{"formula": "rhombohedral AlIn4N3Sb2", "sg": "R3m, no. 160", "xc": "PET-OMat-S (machine-learned potential)", "heat of formation [eV/atom]": -0.12}
{"formula": "tetragonal Hf2CaBaO6", "sg": "P4/mmm, no. 123", "xc": "HSE06@PBE", "computed electronic band gap [eV]": 5.39}
{"formula": "monoclinic TiWMoRuO8", "sg": "Pm, no. 6", "xc": "AM05", "heat of formation [eV/atom]": -2.01}
{"formula": "hexagonal TaPI", "sg": "P-6m2, no. 187", "xc": "r2SCAN+D3(BJ)", "electronic DOS in a window of about ±0.4 eV centered on the Fermi energy [states/eV per atom]": 0.543}
{"formula": "tetragonal MnZn7As4", "sg": "P-42m, no. 111", "case": "pressure: 1 GPa", "xc": "PBE", "electronic DOS in a window of about ±0.4 eV centered on the Fermi energy [states/eV per atom]": 0.391, "spin polarisation near the Fermi level [%]": 3.64, "maximum local spin moment [μB]": 2.500}
{"formula": "face-centered cubic iridium", "xc": "LDA", "electronic DOS in a window of about ±0.2 eV centered on the Fermi energy [states/eV per atom]": 0.893, "average Fermi velocity [10⁵ m/s]": 8.091, "G_H [GPa]": 254.3, "Young's modulus E in the Hill approximation [GPa]": 631.7, "second-order elastic constant C11 [GPa]": 676.9, "second-order elastic constant C12 [GPa]": 273.7, "measured": "shear modulus = 220.6 GPa, Young's modulus = 528 GPa (fcc, 293 K), C11 = 580 GPa (single crystal, 300 K), C12 = 242 GPa (single crystal, 300 K)"}
{"formula": "SnHfSeS3", "case": "2D form, in-plane uniaxial ε = -0.8%, ⊥ shortest lattice translation", "xc": "PET-OMat-S (machine-learned potential)", "E_strain [meV/atom]": 0.425, "uniaxial membrane stress (negative in compression) [N/m]": -0.437}
{"formula": "BiSbSe3", "sg": "Immm", "xc": "MACE-MPA-0 (machine-learned potential)", "remark": "without LO-TO splitting", "highest Γ-point phonon frequency [1/cm]": 160}
{"formula": "rhombohedral GeGa2Te4", "sg": "R3m, no. 160", "xc": "LDA", "remark": "doubtful", "electronic DOS in a window of about ±0.2 eV centered on the Fermi energy [states/eV per atom]": 0.231}
{"formula": "ZrMn4Al8", "sg": "I4/mmm", "case": "at 8 GPa", "xc": "vdW-DF-cx", "average volume per atom [Å³ per atom]": 13.4}
{"formula": "tetragonal Pt5CoFe2", "sg": "P4/mmm, no. 123", "xc": "PET-OMat-S (machine-learned potential)", "remark": "without LO-TO splitting", "highest Γ-point phonon frequency [1/cm]": 206}
{"formula": "cubic barium titanate", "case": "biaxially strained by -2% in the (001) plane", "xc": "PET-OMat-S (machine-learned potential)", "average volume per atom [Å³ per atom]": 12.8, "measured": "unstrained BaTiO3 (Pm-3m): volume = 12.86 Å³/atom (diffraction)"}
{"formula": "tetragonal TiHfBa2O6", "sg": "P4/mmm, no. 123", "case": "pressure: 8 GPa", "xc": "CHGNet 0.3.0 (machine-learned potential)", "average volume per atom [Å³ per atom]": 13.4}
{"formula": "InB4Ge", "sg": "Pmmm", "xc": "rSCAN", "electronic DOS in a window of about ±0.2 eV centered on the Fermi energy [states/eV per atom]": 0.275}
{"formula": "orthorhombic Mo2W5", "sg": "Fmmm, no. 69", "xc": "rev-vdW-DF2", "electronic DOS in a window of about ±0.2 eV centered on the Fermi energy [states/eV per atom]": 0.542}
{"formula": "monoclinic Zn5CdO6", "sg": "Cm, no. 8", "case": "biaxially strained by +2.4% in the (100) plane", "xc": "PBE", "cell parameter a [Å]": 17.00, "lattice parameter b [Å]": 3.403, "c lattice constant [Å]": 5.506, "crystallographic density D_x [g/cm³]": 5.580, "nearest-neighbor distance averaged over all atoms [Å]": 2.023, "shortest center-to-vertex distance in the Cd coordination polyhedron [Å]": 2.181}
{"formula": "hexagonal MoWNb2S8", "sg": "P-6m2, no. 187", "case": "uniaxial strain ε = -0.5% along [11-20]", "xc": "r2SCAN+rVV10", "remark": "doubtful", "electronic DOS in a window of about ±0.4 eV centered on the Fermi energy [states/eV per atom]": 0.344}
{"formula": "orthorhombic MnRbCsO3", "sg": "Cmce, no. 64", "xc": "r2SCAN", "maximum local spin moment [μB]": 2.830}
{"formula": "hexagonal La2SSe2", "sg": "P-6m2, no. 187", "case": "biaxially strained by +1.2% in the (10-10) plane", "xc": "HSE06@PBE", "computed direct band gap [eV]": 2.431}
{"formula": "cubic PbCo6Y12", "sg": "Im-3, no. 204", "xc": "PBE", "average volume per atom [Å³ per atom]": 24.1}
{"formula": "Bi2ZrHfBr2", "case": "2D form", "xc": "MS2", "electronic DOS in a window of about ±0.2 eV centered on the Fermi energy [states/eV per atom]": 0.496}
{"formula": "tetragonal potassium hexafluoroantimonate", "sg": "P4_2/mcm, no. 132", "case": "pressure: 10 GPa", "xc": "WC", "effective mass of electrons [m0]": 0.94}
{"formula": "cubic Al3YN4", "sg": "Pm-3m, no. 221", "case": "fixed ScAl3N4 cell", "xc": "GW (G₀W₀@PBE)", "computed electronic band gap [eV]": 2.72}
{"formula": "tetragonal AlWMo", "sg": "I4mm, no. 107", "xc": "optB88-vdW", "average volume per atom [Å³ per atom]": 15.7}